Computed values

formula & space group & system & method & remark & result & observed \\
\hline
Tl$_2$In$_2$IClBr$_2$ & #99 & - & GGA-PBEsol & - & average volume per atom 31 Å^3/atom & - \\
ordered Mg$_{0.5}$Zn$_{0.5}$O & #166 & +1.5% uniaxial strain along [0001] & PBE0@PBE & - & calculated direct band gap 5.125 eV & Mg0.5Zn0.5O (alloy, P63mc): band gap = 4.5 eV (film) \\
Mo2SSe3 & - & sheet, +2.25% biaxial strain in its plane & GGA-PBEsol & - & strain energy 13.80 meV per atom; average in-plane stress (tensile positive) 3.113 N/m & - \\
KBiZr$_2$O$_6$ & #12 & - & PBEsol+U & - & hole effective mass (harmonic mean over directions) 0.694 mₑ & - \\
LuNbO$_4$ & #115 & - & LDA & - & calculated direct band gap 1.810 eV & - \\
Mg2TiGeO6 & R3 & - & MACE-MPA-0 (machine-learned potential) & - & Voigt–Reuss–Hill shear modulus 82.33 GPa; VRH-averaged elastic modulus E 210.4 GPa; elastic constant C$_{11}$ 311.5 GPa; elastic constant C$_{12}$ 128.8 GPa; elastic constant C$_{13}$ 76.35 GPa; elastic constant C$_{33}$ 252.3 GPa & - \\
Y2PbSnO6 & R-3 & - & MACE-MPA-0 (machine-learned potential) & - & wavenumber of the lowest-lying optical phonon at the Brillouin zone centre (negative if imaginary) 64.50 cm⁻¹ & - \\
YSc$_3$AlInN$_6$ & #25 & - & GGA-PBEsol & - & calculated direct band gap 0.736 eV & - \\
ordered Sc$_{0.8}$In$_{0.2}$N & #71 & +1.6% biaxial strain in the (010) plane & GGA-PBE & - & lattice parameter along the a axis 3.282 angstrom; unit-cell parameter b 4.511 angstrom; lattice constant c 16.34 angstrom; density 5.006 g/cm3; mean nearest-neighbour distance 2.252 angstrom; minimum first-shell distance around In 2.256 angstrom & - \\
Ni$_3$Cu$_3$Sn$_2$ & #160 & at 1.5 GPa & GGA-PBEsol & - & average volume per atom 13 Å^3/atom & - \\
WS$_2$ & #14 & -3% uniaxial strain along [001] & AM05 & - & average volume per atom 16 Å^3/atom & unstrained WS2 (R3m): volume = 17.74 Å³/atom (diffraction) \\
ZrMoS$_4$ & #187 & - & PBE+D3(BJ) & - & average volume per atom 19 Å^3/atom & - \\
ordered GeS$_{0.5}$Se$_{0.5}$ & #31 & - & r2SCAN+rVV10 & - & average volume per atom 22 Å^3/atom & - \\
Ir$_2$PtNiSi$_4$ & #6 & - & GGA-PBEsol & - & average volume per atom 14 Å^3/atom & - \\
LiBiPb$_2$O$_6$ & #123 & - & GGA-PBEsol & doubtful: it includes the strain energy of another functional's geometry & E$_f$ -0.9 eV atom⁻¹ & - \\
L12-ordered Fe$_3$Pt & - & - & GGA-PBEsol & - & magnetic moment 2.1 μB/atom & saturation moment per atom = 2.15 μB \\
SrCaGaTaO$_6$ & #82 & +2.4% biaxial strain in the (001) plane & PBE0@PBE & - & calculated energy gap 6.8 eV & - \\
ZnMn$_2$O$_4$ & #141 & +1.2% uniaxial strain along [001] & GGA-PBE & not the ground state & largest local magnetic moment (spin contribution) 3.827 μ_B & - \\
ordered In$_{0.5}$Al$_{1.5}$O$_3$ & #146 & - & HSE06 & - & calculated direct band gap 5.543 eV & - \\
NiAuCo2In2 & P3m1 & - & SevenNet-0 (machine-learned potential) & - & E$_f$ 0.1 eV atom⁻¹ & - \\
Cu2PbPAs & P4mm & - & r2SCAN+D3(BJ) & - & density of states N(E) averaged over approximately E$_F$ ± 0.2 eV 0.333 states/eV per atom & - \\
LiOsO$_3$ & #167 & -0.75% biaxial strain in the (0001) plane & PET-OMAD-S (machine-learned potential) & - & strain energy 0.954 meV per atom; average in-plane stress (σ$_{xx}$ + σ$_{yy}$)/2 (tensile > 0) -2.119 GPa & - \\
NbSSe & P-3m1 & P-3m1 order with 15% unlike pairs & r²SCAN & doubtful: it includes the strain energy of another functional's geometry & E$_f$ -1.1 eV atom⁻¹ & - \\
FeCoB & #46 & +1.5% biaxial strain in the (001) plane & MACE-MPA-0 (machine-learned potential) & - & average volume per atom 9 Å^3/atom & - \\